Tl2Ga2S3Te (P3m1), at 1.5 GPa
functional: LDA
remark: without LO-TO splitting
highest zone-center phonon: 286 cm⁻¹

YIn₂ScO₆ (P1)
functional: r2SCAN
remark: without LO-TO splitting
highest zone-center phonon: 658 cm⁻¹

zircon LuVO₄, +2.4% uniaxial deformation along [001], cell otherwise fixed
functional: r2SCAN
remark: without LO-TO splitting
highest zone-center phonon: 904 cm⁻¹
experiment: unstrained LuVO4 (I41/amd): highest zone-centre phonon 899 cm⁻¹ (Raman)

Zr₃S₂Se₄ (R3)
functional: rVV10
remark: without LO-TO splitting
highest zone-center phonon: 289 cm⁻¹

L10 NiFe (P4/mmm), under +3.6% shear between [001] and [100]
functional: r2SCAN
remark: without LO-TO splitting
highest zone-center phonon: 311 cm⁻¹

Nb3Au (Pm-3n)
functional: PBEsol
remark: without LO-TO splitting
highest zone-center phonon: 235 cm⁻¹

NiAsTe (Pmn2₁)
functional: LDA
remark: without LO-TO splitting
highest zone-center phonon: 250 cm⁻¹

InGa₅N₅As (P3m1)
functional: PET-OMat-S+D3(BJ) (machine-learned potential)
remark: without LO-TO splitting
highest zone-center phonon: 675 cm⁻¹

AuCuHgGeS₄ (I4̄), lattice fixed to that of AuCuHgSiS₄
functional: PET-OMAD-S (machine-learned potential)
remark: without LO-TO splitting
highest zone-center phonon: 366 cm⁻¹

In₅N₄P (R3m), uniaxial strain ε = -2.25% along [0001]
functional: PBEsol
remark: without LO-TO splitting
highest zone-center phonon: 565 cm⁻¹

CdAsS2Br (C2/m)
functional: PBEsol
remark: without LO-TO splitting
highest zone-center phonon: 351 cm⁻¹

Nb₅Ga (P2/m), +1.5% uniaxial deformation along [100], cell otherwise fixed
functional: MACE-MPA-0 (machine-learned potential)
remark: without LO-TO splitting
highest zone-center phonon: 219 cm⁻¹